DFT results

ZnAuNi2 [P4/mmm]
functional: r²SCAN
formation energy: -0.1 eV per atom

MgNi3 [I4/mmm]
functional: r²SCAN
formation energy: 0.0 eV per atom

Al5N2PAs2 [R3m], R3m atomic arrangement with 30% mixed pairs
functional: r²SCAN
formation energy: -0.7 eV per atom

AgCu3 [Pmmn]
functional: r²SCAN
formation energy: 0.1 eV per atom

Al4In2N5P [P3m1]
functional: WC
remark: doubtful: it includes the strain energy of another functional's geometry
formation energy: -0.7 eV per atom

Mo2HfS8 [C2/m]
functional: rSCAN
remark: doubtful: it includes the strain energy of another functional's geometry
formation energy: -0.6 eV per atom

Ge2Nb2O7 [C2/m]
functional: HSE
formation energy: -2.1 eV per atom

LaSb [P4/mmm]
functional: BLYP
formation energy: -1.0 eV per atom
measured: LaSb (Fm-3m): formation enthalpy -261.1 kJ/mol (300 K, direct-reaction isoperibol calorimetry)

Na2PbMnP2O8 [P-3m1]
functional: HSE
formation energy: -2.2 eV per atom

Hg2CdTe3 [F222]
functional: LDA
remark: doubtful: it includes the strain energy of another functional's geometry
formation energy: -0.1 eV per atom

InAl2N2As [P3m1]
functional: LAK
remark: doubtful: it includes the strain energy of another functional's geometry
formation energy: -0.8 eV per atom

MgSr4Ba [Amm2]
functional: r²SCAN+SOC
remark: doubtful: it includes the strain energy of another functional's geometry
formation energy: 0.1 eV per atom

YAgCuCd [F-43m]
functional: WC
formation energy: -0.3 eV per atom

KLi2ICl2 [I-42m]
functional: r²SCAN
formation energy: -1.9 eV per atom

TaVPt2Se8 [P-1]
functional: r²SCAN+rVV10
formation energy: -0.6 eV per atom

InHf2O [P6_3/mmc]
functional: r²SCAN
formation energy: -1.4 eV per atom

MoPd2 [Immm]
functional: LDA
remark: doubtful: it includes the strain energy of another functional's geometry
formation energy: -0.1 eV per atom

Sn4CuCoNi2 [P-3m1]
functional: LDA
remark: doubtful: it includes the strain energy of another functional's geometry
formation energy: -0.2 eV per atom

Mo8Zn [I4/mmm]
functional: PET-OMat-S (machine-learned potential)
formation energy: 0.1 eV per atom

AgAuBr5 [C2/m]
functional: SG4
remark: doubtful: it includes the strain energy of another functional's geometry
formation energy: -0.2 eV per atom

CoSi2 [P6/mmm]
functional: r²SCAN
formation energy: 0.5 eV per atom
measured: CoSi2 (Fm-3m): formation enthalpy -0.356 eV/atom (298 K)

K5PtCuO2 [P4/mmm]
functional: r²SCAN
formation energy: -0.7 eV per atom

TiTaGaC [P-3m1]
functional: r²SCAN
formation energy: -0.8 eV per atom

ScPtAlGe [Cmcm]
functional: GGA-PBEsol
formation energy: -0.9 eV per atom

Ru3Cr [Pm-3m]
functional: PET-OMat-S (machine-learned potential)
formation energy: 0.1 eV per atom

PtV3N [Pm-3m]
functional: LDA
formation energy: -1.0 eV per atom

MgAgZn2Te4 [Ama2]
functional: r²SCAN
formation energy: -0.5 eV per atom

CuSrSBr [P4/nmm]
functional: PET-MAD-S 1.6+D3(BJ) (machine-learned potential)
formation energy: -1.5 eV per atom

MnNbSe5 [P2_1/m]
functional: BEEF-vdW
remark: not the ground state; doubtful: it includes the strain energy of another functional's geometry
formation energy: -0.6 eV per atom

CoAu3Al4 [P-3m1]
functional: OFR2
remark: doubtful: it includes the strain energy of another functional's geometry
formation energy: -0.3 eV per atom

YO3 [Cmcm]
functional: SCAN
remark: doubtful: it includes the strain energy of another functional's geometry
formation energy: -2.4 eV per atom

FeCo2Nb [P4/mmm]
functional: GGA-PBEsol
remark: not the ground state
formation energy: 0.0 eV per atom